With DFT (PBEsol), we obtain for ScBi2FeO6 (#146) (+3% biaxial strain in the (0001) plane, other dimensions held) a net spin moment of 0.50 Bohr magnetons per atom.
Calculations on FeCoPdNi (#47) with TPSS yield a net spin moment of 1.39 Bohr magnetons per atom. As measured, Fe0.25Co0.25Ni0.25Pd0.25 (alloy, Fm-3m) has a saturation moment per atom of 1.458 μB (50 K, isothermal magnetization curve).
With vdW-DF-cx, we obtain for FeIr3 (#221) (remark: not the ground state) a net spin moment of 0.69 Bohr magnetons per atom.
With HSE03, we obtain for Sb2RuFeO6 (C2/m) (at 20 GPa) (remark: doubtful) a net spin moment of 0.27 Bohr magnetons per atom.
With DFT (PBEsol), we obtain for FeMn2CSi (#123) a net spin moment of 0.41 Bohr magnetons per atom.
Calculations on HfRu2NbO8 (P2/m) with DFT (PBEsol) (remark: doubtful) yield a net spin moment of 0.05 Bohr magnetons per atom.
Calculations on PrSbTe (#129) with WC yield a net spin moment of 0.63 Bohr magnetons per atom.
Calculations on ZrCoNiSi2 (I-4m2) with DFT (PBE) yield a net spin moment of 0.12 Bohr magnetons per atom.
With DFT (PBEsol), we obtain for MnPtCo6 (P4/mmm) (+1.12% shear strain between [001] and [100]) (remark: not the ground state) a net spin moment of 1.45 Bohr magnetons per atom.
With DFT (PBEsol), we obtain for ZrFe6Ge6 (#191) a net spin moment of 0.60 Bohr magnetons per atom.
With DFT (PBEsol), we obtain for MnFe6Pt2Co (#99) a net spin moment of 1.77 Bohr magnetons per atom.
With RPBE, we obtain for RbFe2O6 (Fd-3m) a net spin moment of 0.77 Bohr magnetons per atom.
Calculations on rhombohedral FeF3 (R-3c) (-1.5% biaxial strain in the (0001) plane) with HSE03 yield a net spin moment of 0.00 Bohr magnetons per atom.
Calculations on Mn2Ta2O7 (Fd-3m) (+1.6% biaxial strain in the (001) plane) with PBEsol+U (remark: not the ground state) yield a net spin moment of 0.91 Bohr magnetons per atom.
With DFT-LDA, we obtain for MnNiSb6 (C2/m) a net spin moment of 0.13 Bohr magnetons per atom.
With PBE+U, we obtain for Li2NiV2O7 (P21) a net spin moment of 0.17 Bohr magnetons per atom.